First-principles data

A15 Mo3Sn in Pm-3n, -0.8% biaxial strain in the (110) plane by r2SCAN meta-GGA => crystallographic density Dx 10.31 g cm⁻³, average nearest-neighbor distance ⟨dNN⟩ 2.610 Å, shortest Sn–X distance (X in the first shell) 2.830 Å, distance from tin to the furthest atom in its first coordination sphere 2.857 Å, perpendicular strain ε⊥ along the (110) normal 0.692 %
Co2NiSi3 in C2/m, no. 12 by DFT (PBEsol) => crystallographic density Dx 6.620 g cm⁻³, average nearest-neighbor distance ⟨dNN⟩ 2.308 Å, unit-cell edge length a 7.917 Å, length of lattice vector b 3.631 Å, length of lattice vector c 4.824 Å, lattice angle β of the conventional cell 109.3 °
Li2SOH2 in Pmn2_1, no. 31 by DFT (PBEsol) (remark: doubtful: two programs disagree under PBEsol) => highest Gamma-point phonon wavenumber of the calculated cell 3576 cm-1
Pb2SnS2Te in P-3m1, no. 164, uniaxially strained by +1.2% along [0001] by r2SCAN meta-GGA => ΔE vs. the undeformed cell 0.615 meV atom⁻¹, longitudinal stress in uniaxial tension (+) or compression (−) 0.597 GPa
BSe in Fmm2, no. 42 by HSE06+D3(BJ) => calculated lowest direct bandgap 3.990 eV
InGaPSb in P3m1, no. 156 by DFT-LDA => lowest zone-center optical phonon frequency (negative if imaginary) 43.71 cm-1
chalcopyrite CuAlSe2 in I-42d, +1.5% uniaxial strain along [110] by HSE06 hybrid DFT => calculated lowest direct bandgap 2.244 eV, ΔE vs. the undeformed cell 1.200 meV atom⁻¹, longitudinal stress in uniaxial tension (+) or compression (−) 1.159 GPa [measured: unstrained CuAlSe2 (I-42d): band gap 2.61 eV (diffuse reflectance)]
Hg5S4Te in I-4m2, no. 119 by SevenNet-0 (machine-learned potential) => elastic stiffness coefficient c44 4.76 GPa, Hill-averaged Poisson ratio 0.425, aggregate compressional wave velocity VP 2.712 km/s, polycrystalline shear wave velocity 0.980 km/s, Debye temperature from elastic constants 108.0 K
Ca2AgSi in Fm-3m by r2SCAN meta-GGA => ΔEf -0.4 eV per atom
BaCu2SiS3Se in P1, on the lattice of BaCu2GeS3Se by DFT (PBEsol) (remark: without LO-TO splitting) => highest phonon wavenumber at q = 0 (without LO–TO splitting) 493 cm-1
MoIr5 in Cmmm, no. 65 by r2SCAN+SOC (remark: doubtful: it includes the strain energy of another functional's geometry) => ΔEf -0.2 eV per atom
AgInRuH6 in P312, no. 149, at the lattice parameters of KInRuH6 by HSE06 hybrid DFT (remark: doubtful: this method may have relaxed the cell to another structure than the given one) => lowest zone-center optical phonon frequency (negative if imaginary) -95.24 cm-1
RbYIn2I6 in R3, no. 146 by PET-MAD-S 1.6 (machine-learned potential) => ΔEf -1.3 eV per atom
PdAg8 in I4/mmm, no. 139 by r2SCAN meta-GGA => ΔEf 0.0 eV per atom
Au5Sn in R32, no. 155, uniaxially strained by -0.75% along [0001] by WC => mean density of states in a window of roughly ±0.2 eV centred on EF 0.291 states/eV per atom
CaLa2ZrO6 in R3 by DFT (PBEsol) => elastic stiffness coefficient c33 124.1 GPa, elastic stiffness coefficient c44 53.88 GPa, Hill-averaged Poisson ratio 0.288, aggregate compressional wave velocity VP 5.716 km/s, polycrystalline shear wave velocity 3.117 km/s, Debye temperature from elastic constants 422.2 K
hexagonal-diamond Ge in P6_3/mmc, no. 194, 2H diamond input geometry by r2SCAN+D3(BJ) => relative energy (diamond lattice taken as zero) 19.02 meV atom⁻¹
Y6SbO12 in R-3 by SG4 => mean density of states in a window of roughly ±0.4 eV centred on EF 0.551 states/eV per atom
La2Rh3Ni in R-3m, no. 166 by MACE-MPA-0 (machine-learned potential) => Voigt–Reuss–Hill shear modulus 32.87 GPa, E_VRH 90.49 GPa, elastic stiffness coefficient c11 173.1 GPa, elastic stiffness coefficient c12 99.24 GPa, elastic stiffness coefficient c13 92.39 GPa, elastic stiffness coefficient c33 185.1 GPa
dhcp Pd by r2SCAN meta-GGA (remark: doubtful) => mean density of states in a window of roughly ±0.2 eV centred on EF 2.108 states/eV per atom
Zr2VIn3 in R-3m, on the lattice of Zr2VAl3 by DFT (PBEsol) => lowest zone-center optical phonon frequency (negative if imaginary) 43.74 cm-1
Hf4GeSi in I422, no. 97 by PET-OMat-S (machine-learned potential) => cell volume per atom 19 Å3/atom
Hf2ZrTiN4 in Pmm2, no. 25 by DFT (PBEsol) => Debye temperature from elastic constants 604.0 K
delafossite LaCuO2 in R-3m, no. 166 by DFT (PBEsol) => calculated energy gap 2.4 eV
LiHfPtGa in F-43m, no. 216 by PET-OMAD-S (machine-learned potential) => bulk modulus B0 140 GPa
Ta5In3 in Cmmm by r2SCAN meta-GGA => mean density of states in a window of roughly ±0.2 eV centred on EF 0.523 states/eV per atom
Sn2SiGe2 in R3m, no. 160, under 2 GPa by DFT (PBEsol) => lowest zone-center optical phonon frequency (negative if imaginary) 26.58 cm-1
Sr2TiZrO6 in C2/m, no. 12 by SOGGA => cell volume per atom 13 Å3/atom
NbCd2 in P6/mmm by HSE06 hybrid DFT => cell volume per atom 19 Å3/atom
Ti2HfNbC4 in P4mm, on the lattice of Ti2TaNbC4 by r2SCAN meta-GGA => phonon-limited in-plane resistivity ρab at 300 K 19.26 micro-ohm cm, phonon contribution to the c-axis resistivity at 300 K 15.65 micro-ohm cm, electron-phonon coupling constant λ 0.437, electron mean free path (EMFP) at 300 K 8.386 nm
CaAc2O4 in I4/mmm by MACE-MPA-0 (machine-learned potential) => ΔEf -3.1 eV per atom
Li3LuBr6 in R3 by PBEsol+D3 => calculated energy gap 4.3 eV